Simulation summary

* stannite Cu2HgGeS4 [I-42m]: revPBE0 computed widest gap near the Fermi level 1.789 eV, computed gap between filled and empty levels 1.789 eV [experimental value: Cu2HgGeS4 (high-temperature orthorhombic, Pmn21): band gap 1.6 eV]
* lanthanum lutetium scandium oxide (LaLuSc2O6) [Imm2], Sc-site Mg, 1/6 substitution: DD-r2SCANH (remark: doubtful: the run may have ended in a false, metastable or unconverged electronic or spin state) computed widest gap near the Fermi level 5.285 eV, computed gap between filled and empty levels 0.000 eV
* scandium gallium aluminum nitride (ScGa3Al2N6) [R3], N-site O (site 2 of 4), 1/24 substitution: DFT (LDA) computed widest gap near the Fermi level 2.368 eV, computed gap between filled and empty levels 0.000 eV
* Ba2SrB2O6 [C2/m]: DFT-HSE06 computed widest gap near the Fermi level 5.328 eV, computed gap between filled and empty levels 5.328 eV
* La2Zr2O7 [Fd-3m]: MVS computed widest gap near the Fermi level 4.720 eV, computed gap between filled and empty levels 4.720 eV
* potassium sodium indium arsenide (K2NaInAs2) [C2/c]: DFT-PBEsol computed widest gap near the Fermi level 0.669 eV, computed gap between filled and empty levels 0.669 eV
* potassium niobium oxide (KNbO3) [P4mm]: WC computed widest gap near the Fermi level 1.563 eV, computed gap between filled and empty levels 1.563 eV
* ordered In0.2Al0.8P [I-4m2], In-site Sn, 1/5 substitution: DFT-HSE06 computed widest gap near the Fermi level 2.171 eV, computed gap between filled and empty levels 0.000 eV
* Bi2MoO6 [P42/mnm]: DFT-PBEsol computed widest gap near the Fermi level 0.838 eV, computed gap between filled and empty levels 0.838 eV [experimental value: Bi2MoO6 (Pca21): optical gap 2.66 eV (powder, microspheres, Tauc plot)]
* Cd2 S3 Se2 Zn3 [R3m], Cd-site Al (next to 4 S), with 25% aluminum: AM05 (remark: doubtful) computed widest gap near the Fermi level 0.273 eV
* gallium tantalum oxide (GaTaO4) [Cmmm], O-site S (next to 1 Ga and 2 Ta), 1/16 substitution: DD-r2SCANH computed widest gap near the Fermi level 3.790 eV, computed gap between filled and empty levels 3.790 eV [experimental value: undoped GaTaO4 (P2/c): band gap 4.61 eV (powder, diffuse reflectance)]
* Hf2Zr2S7Se [P3m1]: r2SCAN-L computed widest gap near the Fermi level 0.710 eV, computed gap between filled and empty levels 0.710 eV
* Al1 B1 P2 [Pmn21]: DFT-PBEsol computed widest gap near the Fermi level 0.380 eV, computed gap between filled and empty levels 0.380 eV
* Ge1 Te4 Zn2 [I-42m], neutral Ge-site vacancy, 35-site supercell: DFT-r2SCAN computed widest gap near the Fermi level 1.011 eV, computed gap between filled and empty levels 1.011 eV
* silver iron tin selenide (Ag2FeSnSe4) [Pmn21], Sn-site Pb, 1/4 substitution: DFT-HSE06 computed widest gap near the Fermi level 0.862 eV, computed gap between filled and empty levels 0.862 eV, net spin moment of the cell 0.000 μB, largest spin moment on one atom 3.582 μB
* Cs2PtSSe [Imm2], neutral S-on-Se antisite, 35-atom cell: DSH computed widest gap near the Fermi level 3.061 eV, computed gap between filled and empty levels 3.061 eV
* Rh2O3(II)-type Fe2O3: M08-SO computed widest gap near the Fermi level 6.138 eV, computed gap between filled and empty levels 6.138 eV, largest spin moment on one atom 4.392 μB [experimental value: Fe2O3 (α): band gap 2.2 eV (n-type); Fe2O3 (α, corundum, R-3c): ordered moment 5 μB (for Fe)]
* K2HgGeI6 [R3], Cl substituting for I (next to 1 Ge), 1 in 24: DFT-PBEsol (remark: doubtful: it relaxed to a cell whose proportions differ from the given one's by over 8%) computed widest gap near the Fermi level 1.538 eV, computed gap between filled and empty levels 1.538 eV
* y-Y2Si2O7, Y-site Sn, 1/8 substitution: DFT-HSE06 computed widest gap near the Fermi level 2.742 eV, computed gap between filled and empty levels 1.330 eV, net spin moment of the cell 1 μB, largest spin moment on one atom 0.223 μB
* manganese zinc telluride (MnZn3Te4) [P-42m], Te-site Sb, 1/16 substitution: DFT (LDA) (remark: doubtful: the moment doesn't fit the electron count, so bands are partly filled on this k-mesh) computed widest gap near the Fermi level 0.462 eV, computed gap between filled and empty levels 0.000 eV
* barium titanium oxide (BaTiO3) [C2221]: r2SCAN+rVV10 computed widest gap near the Fermi level 2.435 eV, computed gap between filled and empty levels 2.435 eV [experimental value: BaTiO3 (perovskite, P4mm): band gap 3.3 eV (approximate)]
* As1 F1 Hf1 O4 [C2/m], neutral As-site vacancy, 28-site supercell: DFT-PBEsol (remark: doubtful) computed widest gap near the Fermi level 1.762 eV
* As1 Ca1 Se3 [P1], Ca-site Sr (next to 7 Se), with 25% strontium: RS-DDH computed widest gap near the Fermi level 1.931 eV, computed gap between filled and empty levels 1.931 eV
* Ga8 S2 Se5 Te1 [P1], neutral Ga-site vacancy (site 3 of 8), 32-site supercell: r2SCAN+D3(BJ) (remark: doubtful: the moment doesn't fit the electron count, so bands are partly filled on this k-mesh) computed widest gap near the Fermi level 1.044 eV, computed gap between filled and empty levels 0.000 eV
* ordered ZnSe0.75Te0.25 [Pmm2], neutral Te-site vacancy, 32-site supercell: MN12-SX computed widest gap near the Fermi level 2.300 eV, computed gap between filled and empty levels 2.300 eV
* In3GaAl3P7 [Imm2], neutral In vacancy (site 3 of 3), 28-atom cell: vdW-DF3-opt2 computed widest gap near the Fermi level 0.934 eV, computed gap between filled and empty levels 0.000 eV
* gittinsite (CaZrSi2O7), Si-site Ga, 1/6 substitution: DFT-HSE06 computed widest gap near the Fermi level 4.540 eV, computed gap between filled and empty levels 1.968 eV, net spin moment of the cell 1 μB, largest spin moment on one atom 0.780 μB
* RbCl3 [R-3m], F substituting for Cl (2-fold site), 2.08% F: DFT-HSE06 computed widest gap near the Fermi level 3.074 eV, computed gap between filled and empty levels 3.074 eV
* wurtsalt ZnZrN2 [P3m1], N-site Si (6-fold site), 1/18 substitution: MS-B86bl (remark: doubtful) computed widest gap near the Fermi level 0.789 eV
* cadmium mercury zinc selenide (Cd4HgZn3Se8) [P3m1], neutral Zn-on-Cd antisite (site 1 of 4), 48-site supercell: HSE12 computed widest gap near the Fermi level 1.428 eV, computed gap between filled and empty levels 1.428 eV
* Na-Li-La-Bi compound NaLi2LaBi2 [C2/m]: DFT-HSE06 computed widest gap near the Fermi level 0.447 eV, computed gap between filled and empty levels 0.447 eV
* high-pressure UO3: DFT-HSE06 computed widest gap near the Fermi level 3.704 eV, computed gap between filled and empty levels 3.704 eV [experimental value: UO3 (phase not stated): band gap 2.3 eV]